Simulation summary

MgTi2O4 (Fd-3m), uniaxial ε_[001] = +2%, ε_⊥ = 0; hybrid DFT (HSE06) (remark: without LO-TO splitting); highest zone-center phonon frequency 635 cm⁻¹
LiNbO3-type ZnTiO3, uniaxial strain ε = -0.8% along [1-100]; DFT (r2SCAN) (remark: without LO-TO splitting); highest zone-center phonon frequency 786 cm⁻¹
VNi (P4/mmm); DFT (LDA) (remark: without LO-TO splitting); highest zone-center phonon frequency 290 cm⁻¹
Ta2W2Al (I4/mmm), in the unit cell of Ta2W2Cu; DFT (PBEsol) (remark: without LO-TO splitting); highest zone-center phonon frequency 337 cm⁻¹
Mg2Pb2SnS5 (R3m); DFT (PBEsol) (remark: without LO-TO splitting); highest zone-center phonon frequency 315 cm⁻¹
Mg3Be3Se4Te2 (P3m1); DFT (r2SCAN) (remark: without LO-TO splitting); highest zone-center phonon frequency 540 cm⁻¹
Sr2Al3Ge (Pmm2); PET-OMat-S (machine-learned potential) (remark: without LO-TO splitting); highest zone-center phonon frequency 392 cm⁻¹
MgGa2SiN4 (I-42m), at 3 GPa; r²SCAN+D3(BJ) (remark: without LO-TO splitting); highest zone-center phonon frequency 830 cm⁻¹
NbAu5 (Cmmm); DFT (r2SCAN) (remark: without LO-TO splitting); highest zone-center phonon frequency 163 cm⁻¹
HfSnPt3Se10 (P3m1), at 1.5 GPa; r²SCAN+D3(BJ) (remark: without LO-TO splitting); highest zone-center phonon frequency 267 cm⁻¹
orthorhombic perovskite LaScO3, uniaxial ε_[010] = +2.4%, ε_⊥ = 0; DFT (r2SCAN) (remark: without LO-TO splitting); highest zone-center phonon frequency 650 cm⁻¹
Mo3AsP2 (P-6m2); hybrid DFT (HSE06) (remark: without LO-TO splitting); highest zone-center phonon frequency 445 cm⁻¹
TiCuZnIn (Pmmm); DFT (PBEsol) (remark: without LO-TO splitting); highest zone-center phonon frequency 273 cm⁻¹
LiScTe2 (P-3m1); MACE-MPA-0 (machine-learned potential) (remark: without LO-TO splitting); highest zone-center phonon frequency 287 cm⁻¹
Na2PtI6 (R-3), uniaxial strain ε = -3% along [11-20]; rVV10 (remark: without LO-TO splitting); highest zone-center phonon frequency 165 cm⁻¹
InAl4As4Sb (I-4m2); PET-MAD-S 1.6 (machine-learned potential) (remark: without LO-TO splitting); highest zone-center phonon frequency 376 cm⁻¹
TaCuGe2 (P4/nmm); DFT (PBEsol) (remark: without LO-TO splitting); highest zone-center phonon frequency 244 cm⁻¹
LaScRu (P4/nmm); DFT (PBEsol) (remark: without LO-TO splitting); highest zone-center phonon frequency 248 cm⁻¹
NbS2 (R-3m); HSE06+D3(BJ) (remark: without LO-TO splitting); highest zone-center phonon frequency 433 cm⁻¹ [experiment: NbS2 (3-layer polytype, R3m): highest zone-centre phonon 450 cm⁻¹ (Raman spectroscopy)]
Na2AuBi (Cmcm); SevenNet-0 (machine-learned potential) (remark: without LO-TO splitting); highest zone-center phonon frequency 154 cm⁻¹
Sc2ZrNbGe2 (P-4m2); MACE-MPA-0 (machine-learned potential) (remark: without LO-TO splitting); highest zone-center phonon frequency 238 cm⁻¹
Sc2SnP (Cmcm), in the unit cell of Sc2GaP; DFT (PBEsol) (remark: without LO-TO splitting); highest zone-center phonon frequency 405 cm⁻¹
TiSi5C6 (P3m1); DFT (r2SCAN) (remark: without LO-TO splitting); highest zone-center phonon frequency 922 cm⁻¹
Ag2Ga2S3Se (C2); HISS (remark: without LO-TO splitting); highest zone-center phonon frequency 374 cm⁻¹
TlCdRhI6 (P312); hybrid DFT (HSE06) (remark: without LO-TO splitting); highest zone-center phonon frequency 206 cm⁻¹
Zr2NbCo2 (Immm), +2.4% biaxial strain in the (001) plane; DFT (PBEsol) (remark: without LO-TO splitting); highest zone-center phonon frequency 231 cm⁻¹
Pt2SSe (P-4m2); DFT (PBEsol) (remark: without LO-TO splitting); highest zone-center phonon frequency 432 cm⁻¹
Fr2HfF6 (P-3m1); DFT (PBEsol) (remark: without LO-TO splitting); highest zone-center phonon frequency 569 cm⁻¹
Na2LiTlI4 (Cmmm), -1% biaxial strain in the (010) plane; DFT (PBEsol) (remark: without LO-TO splitting); highest zone-center phonon frequency 215 cm⁻¹
HfPt5Al (P4/mmm); SevenNet-0 (machine-learned potential) (remark: without LO-TO splitting); highest zone-center phonon frequency 330 cm⁻¹
WCo (Pmma), ε_biax = +1.5% in the (001) plane; LDA+SOC (remark: without LO-TO splitting); highest zone-center phonon frequency 272 cm⁻¹
NaAlPH (P6_3mc), at 5 GPa; DFT (PBEsol) (remark: without LO-TO splitting); highest zone-center phonon frequency 1684 cm⁻¹